crystal & space group & theory & remark & result & measured \\
\hline
β-CdP2 & P43212 & HSEsol & - & calculated smallest direct gap 2.25 eV; ρ$_{calc}$ 4.25 g/cc; energy relative to competing phases -49 meV per atom & band gap 2.02 eV (single crystal, 293 K); CdP2 (α, Pna21): density 4.18 g/cm³ (single crystal, X-ray) \\
PbY2Te4 & Pnma & HSE06 & - & calculated smallest direct gap 1.78 eV; calculated band gap including spin-orbit coupling 1.44 eV & - \\
moissanite-6H (carborundum) & - & r²SCAN & - & calculated smallest direct gap 3.55 eV & SiC (cubic, F-43m): smallest direct gap 6.0 eV (300 K) \\
Ge$_{3}$Sb$_{4}$O$_{12}$ & I$\bar{4}$3d, cubic & HSE06 & - & calculated smallest direct gap 4.77 eV & - \\
KGeP & P6$_{3}$mc, hexagonal & HSE06 & - & calculated smallest direct gap 1.64 eV; calculated band gap including spin-orbit coupling 1.36 eV & - \\
CaHo$_{2}$ZrN$_{4}$ & Fmm2, orthorhombic & HSE06 & 4f levels left out & calculated smallest direct gap 1.79 eV; calculated band gap including spin-orbit coupling 1.76 eV & - \\
Cu$_{2}$InGaSe$_{4}$ & I$\bar{4}$, tetragonal & HSE06 & - & calculated smallest direct gap 1.08 eV; calculated band gap including spin-orbit coupling 1.00 eV & - \\
Sr$_{2}$Zn$_{3}$O$_{5}$ & Amm2, orthorhombic & HSEsol & - & calculated smallest direct gap 3.50 eV; ρ$_{calc}$ 5.29 g/cc & - \\
Mg2SnSe4 & Pnma & HSE06 & - & calculated smallest direct gap 2.36 eV; calculated band gap including spin-orbit coupling 2.22 eV & - \\
BaHgO2 & R-3m & HSE06 & - & calculated smallest direct gap 3.99 eV & - \\
gallium sesquisulfide (Ga$_{2}$S$_{3}$) & R$\bar{3}$c, rhombohedral & HSE06 & - & calculated smallest direct gap 1.83 eV; calculated band gap including spin-orbit coupling 1.62 eV & Ga2S3 (Cc): band gap 3.2 eV, band gap 2.8 eV \\
CaCd3O4 & Cmmm & HSE06 & - & calculated smallest direct gap 1.59 eV; ρ$_{calc}$ 6.95 g/cc; energy relative to competing phases 3 meV per atom & - \\
La$_{3}$AgSnSe$_{7}$ & P6$_{3}$, hexagonal & HSE06 & - & calculated smallest direct gap 2.33 eV; calculated band gap including spin-orbit coupling 2.11 eV & - \\
Si$_{19}$Te$_{8}$ & R3c, rhombohedral & r²SCANh & - & calculated smallest direct gap 1.59 eV; ρ$_{calc}$ 4.43 g/cc; energy relative to competing phases 112 meV per atom & - \\
Bi$_{2}$TiO$_{5}$ & Cmc2$_{1}$, orthorhombic & HSE06 & - & calculated smallest direct gap 3.89 eV; calculated band gap including spin-orbit coupling 3.61 eV & - \\
ordered InAs$_{0.5}$P$_{0.5}$ & P$\bar{4}$m2, tetragonal & r²SCANh & - & calculated smallest direct gap 0.99 eV; ρ$_{calc}$ 5.19 g/cc; energy relative to competing phases 6 meV per atom & - \\
M-type GdTaO4 & C2/c & HSE06 & - & calculated smallest direct gap 5.91 eV; ρ$_{calc}$ 8.81 g/cc; energy relative to competing phases 7 meV per atom & - \\
Fe$_{2}$BP$_{3}$O$_{12}$ & P6$_{3}$/m, hexagonal & r²SCAN+U & - & calculated smallest direct gap 3.01 eV & - \\
Sr$_{3}$Bi$_{2}$Se$_{6}$ & Cmcm, orthorhombic & HSE06+D3 & - & calculated smallest direct gap 2.32 eV; calculated band gap including spin-orbit coupling 1.42 eV; ρ$_{calc}$ 6.14 g/cc; energy relative to competing phases 51 meV per atom & - \\
Sr4Ga6O12Se & I-43m & HSE06 & - & calculated smallest direct gap 3.53 eV; calculated band gap including spin-orbit coupling 3.45 eV & - \\
RuAsTe & P2$_{1}$/c, monoclinic & r²SCANh & - & calculated smallest direct gap 1.90 eV; calculated band gap including spin-orbit coupling 1.61 eV; ρ$_{calc}$ 8.54 g/cc & density 8.58 g/cm³ (arsenopyrite type, 298 K, X-ray density) \\
Bi$_{2}$GeS$_{4}$ & R$\bar{3}$m, rhombohedral & HSE06 & - & calculated smallest direct gap 1.22 eV; calculated band gap including spin-orbit coupling 0.74 eV & - \\
Ge$_{4}$As$_{2}$Te$_{7}$ & R$\bar{3}$m, rhombohedral & HSE06 & - & calculated smallest direct gap 0.46 eV; calculated band gap including spin-orbit coupling 0.20 eV & - \\
K$_{3}$SiTe$_{3}$ & C2/m, monoclinic & HSE06 & - & calculated smallest direct gap 2.88 eV & - \\
Tl$_{6}$TeO$_{6}$ & R$\bar{3}$, rhombohedral & HSE06 & - & calculated smallest direct gap 2.56 eV & - \\
As2Te2S & R-3m & HSE06+D3 & - & calculated smallest direct gap 0.84 eV; calculated band gap including spin-orbit coupling 0.52 eV; ρ$_{calc}$ 6.14 g/cc; energy relative to competing phases 18 meV per atom & - \\
TlAsSe3 & P21 & HSE06 & - & calculated smallest direct gap 1.73 eV & - \\
Ba$_{3}$SeO$_{6}$ & R$\bar{3}$, rhombohedral & HSE06 & - & calculated smallest direct gap 4.82 eV; calculated band gap including spin-orbit coupling 4.82 eV; ρ$_{calc}$ 6.21 g/cc; energy relative to competing phases 26 meV per atom & - \\
Ca$_{4}$ZnO$_{5}$ & I4, tetragonal & HSE06 & - & calculated smallest direct gap 5.01 eV & - \\
Ag2HgGeTe2S2 & Fmm2 & HSE06 & - & calculated smallest direct gap 0.55 eV; calculated band gap including spin-orbit coupling 0.41 eV & - \\
Ba3Sc2O5Se & P4/mmm & HSE06 & - & calculated smallest direct gap 3.58 eV; calculated band gap including spin-orbit coupling 3.28 eV & - \\
magnesium methanide (Mg$_{2}$C) & Fm$\bar{3}$m, cubic & r²SCANh & - & calculated smallest direct gap 2.50 eV; ρ$_{calc}$ 2.54 g/cc; energy relative to competing phases 161 meV per atom & density 2.503 g/cm³ (cubic) \\